Calculated properties

purple plague (AuAl2) [Fm-3m] was studied in RPBE, where its lattice parameter a equals 6.0996 angstrom. As measured, it has a = 5.99 Å (C1 (fluorite or antifluorite type)).
Within DFT (LDA), polar orthorhombic (Pca21) Hf0.5Zr0.5O2 with Be on 3.12% of the cation sites and compensating vacancies on 1.56% of the O sites ((111) film at 0% biaxial strain, one quasi-random Zr16Hf15BeO63 cell) (remark: not checked against measurements) is found to have a lattice parameter a of 5.192 angstrom, a lattice constant b of 5.002 angstrom and a cell parameter c of 5.026 angstrom.
wurtzite GaN with Be on 8.33% of the cation sites and Ti on 8.33% of the cation sites (stress-free, one quasi-random Ga40Be4Ti4N48 cell) was studied in r²SCAN+rVV10 (remark: not checked against measurements), where its lattice parameter a equals 3.162 angstrom and its cell parameter c equals 5.122 angstrom.
polar orthorhombic (Pca21) HfO2 with Bi on 6.25% of the cation sites and compensating vacancies on 1.56% of the O sites (stress-free, one quasi-random Hf30Bi2O63 cell) was studied in DFT (LDA) (remark: not checked against measurements), where its lattice parameter a equals 5.214 angstrom, its lattice constant b equals 4.994 angstrom and its cell parameter c equals 5.032 angstrom.
Ta2Be [I4/mcm] was studied in DFT-r2SCAN, where its lattice parameter a equals 6.013 angstrom and its cell parameter along the c axis equals 4.892 angstrom. Experimentally, Ta2Be (I4/mcm) has a = 5.997, c = 4.892 Å (CuAl2 type).
Within DFT-r2SCAN, layered hexagonal phase of GaN containing zinc at 25% and silicon at 25% of the cation sites, constrained to stay flat (stress-free, one quasi-random Ga24Zn12Si12N48 cell) (remark: not checked against measurements) is found to have a lattice parameter a of 3.252 angstrom and a cell parameter c of 4.694 angstrom.
Within DFT (LDA), RP-phase Sr2TiO4 ((001) film at -0.5% biaxial strain, space group I4/mmm, the ideal Ruddlesden-Popper cell's axes a ≤ b) (remark: not checked against measurements) is found to have a lattice parameter a of 3.815 angstrom, a lattice parameter b of 3.815 angstrom, a unit-cell edge length c of 12.418 angstrom, a formula-unit volume of 90.38 Å³ and a mean octahedron–anion–octahedron bond angle of 180.0 deg.
CaZn2 [Imma] (axes a < b < c) was studied in DFT-r2SCAN, where its lattice parameter a equals 4.539 angstrom, its lattice parameter b equals 7.328 angstrom and its cell parameter along the c axis equals 7.439 angstrom. In experiments on it, a = 4.591, b = 7.337, c = 7.667 Å (on the paper's own axes).
polar orthorhombic (Pca21) Hf0.5Zr0.5O2 with Sc on 12.5% of the cation sites and Ta on 12.5% of the cation sites (stress-free, one quasi-random Hf12Zr12Sc4Ta4O64 cell) was studied in DFT-HSE06 (remark: not checked against measurements), where its lattice parameter a equals 5.239 angstrom, its lattice constant b equals 5.016 angstrom and its cell parameter c equals 5.051 angstrom.
CaPtSn [Pnma] (axes b < a < c) was studied in DFT-r2SCAN, where its lattice parameter a equals 7.351 angstrom, its lattice parameter b equals 4.605 angstrom and its cell parameter along the c axis equals 7.933 angstrom.
NaCl-type Ga0.75Sc0.25N with Gd substituting 16.7% of the cations (stress-free, one quasi-random Ga28Sc12Gd8N48 cell) was studied in DFT (LDA) (remark: not checked against measurements), where its lattice parameter a equals 4.439 angstrom.
Within DFT-PBEsol, SrTiO3 (perovskite, 8 f.u. cell, 1 Sc in place of Ti, 1 F in place of O) (lowest arrangement found, stress-free, space group Cm, pseudocubic axes a ≤ b ≤ c) (remark: not checked against measurements) is found to have a lattice parameter a of 3.910 angstrom, a lattice parameter b of 3.910 angstrom, a unit-cell edge length c of 3.924 angstrom, a formula-unit volume of 59.98 Å³, a mean octahedron–anion–octahedron bond angle of 168.2 deg and a maximum absolute deviation of the lattice angles α, β, γ from 90° of 0.2 deg.
calcium- and tantalum-codoped wurtzite GaN, with 4.17% and 2.08% of cation sites occupied, respectively (stress-free, one quasi-random Ga45Ca2TaN48 cell) was studied in r²SCAN+rVV10 (remark: not checked against measurements), where its lattice parameter a equals 3.208 angstrom and its cell parameter c equals 5.203 angstrom.
Ga0.75Sc0.25N (wurtzite), La content 4.17% of cation sites (stress-free, one quasi-random Ga34Sc12La2N48 cell) was studied in DFT-PBEsol (remark: not checked against measurements), where its lattice parameter a equals 3.304 angstrom and its cell parameter c equals 5.223 angstrom.
Within DFT-r2SCAN, h-BN-like bulk AlN (layers kept flat) with 4.17% cation-site Be and 4.17% anion-site O substitution (stress-free, one quasi-random Al46Be2N46O2 cell) (remark: not checked against measurements) is found to have a lattice parameter a of 3.285 angstrom and a cell parameter c of 4.129 angstrom.
Within DFT-PBEsol, polar orthorhombic (Pca21) ZrO2 with Ca on 3.12% of the cation sites and compensating vacancies on 1.56% of the O sites ((001) film at +1% biaxial strain, one quasi-random Zr31CaO63 cell) (remark: not checked against measurements) is found to have a lattice parameter a of 5.312 angstrom, a lattice constant b of 5.105 angstrom and a cell parameter c of 5.058 angstrom.